Task: estimate the r2SCAN+U+rVV10 result for V3OF11 [P1].
Answer: magnetic moment per atom 0.07 Bohr magnetons per atom

Q: What does r2SCAN meta-GGA give for La3Zn2Al4 [C2/m]?
A: The ρλ product along the least favorable axis is 30.5 ×10⁻¹⁶ Ω m² and the current spin polarization is 13 %.

Task: estimate the r2SCAN+rVV10 result for AlSi2Te6 [#15].
Answer: bulk modulus 17 GPa

Q: What does r2SCAN+rVV10 give for KReCl6 [#216]?
A: The average Bader volume of K is 20.9 Å3, the average Bader volume of Re is 12.3 Å3 and the average Bader volume of Cl is 29.3 Å3.

Q: What does r2SCAN+rVV10 give for C2H13NO12Se2U [#2]?
A: The elastic tensor component C24 is 2.3 GPa, the elastic tensor component C25 is -0.9 GPa, the elastic tensor component C26 is 1.4 GPa, the elastic tensor component C34 is 6.2 GPa, the elastic tensor component C35 is 1.5 GPa and the elastic tensor component C36 is 0.2 GPa.

Task: estimate the r2SCAN meta-GGA result for Mg2ZnInGa [#11].
Answer: mean Bader effective charge QB of Mg 1.50 e, mean Bader effective charge QB of Zn -0.99 e, mean Bader effective charge QB of In -1.05 e and mean Bader effective charge QB of Ga -0.95 e

Q: What does r2SCAN+rVV10 give for Sr2CaBiN [#123]?
A: The electron occupation of the 6s subshell per bismuth atom is 1.8, the VBM-referenced center of mass of the occupied Bi 6s partial DOS is -10.35 eV, the electron occupation of the 6p subshell per bismuth atom is 4.9, the VBM-referenced center of mass of the occupied Bi 6p partial DOS is -1.85 eV, the electron occupation of the 2p subshell per nitrogen atom is 4.9 and the VBM-referenced center of mass of the occupied N 2p partial DOS is -1.39 eV.

Task: estimate the r2SCAN meta-GGA result for Tb2Ni5C3 [P4/mbm].
Answer: ε2 at 0.5 eV excluding the intraband (Drude) term 58, ε2 at 0.75 eV excluding the intraband (Drude) term 39, ε2 at 1 eV excluding the intraband (Drude) term 26, ε2 at 1.25 eV excluding the intraband (Drude) term 26, ε2 at 1.5 eV excluding the intraband (Drude) term 26 and ε2 at 2 eV excluding the intraband (Drude) term 13

Q: What does r2SCAN meta-GGA give for CaNi3Sn2 [#194]?
A: The ε2 at 0.5 eV excluding the intraband (Drude) term is 35, the ε2 at 0.75 eV excluding the intraband (Drude) term is 20, the ε2 at 1 eV excluding the intraband (Drude) term is 20, the ε2 at 1.25 eV excluding the intraband (Drude) term is 17, the ε2 at 1.5 eV excluding the intraband (Drude) term is 15 and the ε2 at 2 eV excluding the intraband (Drude) term is 10.

Q: What does r2SCAN+rVV10 give for TlMg2In2Cl7 [#12]?
A: The atomic volume is 25.9 Å3/atom.

Task: estimate the r2SCAN meta-GGA result for YZrIn2 [#65].
Answer: computed band-gap energy 0.00 eV

Task: estimate the r2SCAN+rVV10 result for PtBi2 [#157].
Answer: atomic volume 26.0 Å3/atom
Measurements on PtBi2 (Pa-3) find a volume of 25.09 Å³/atom (diffraction).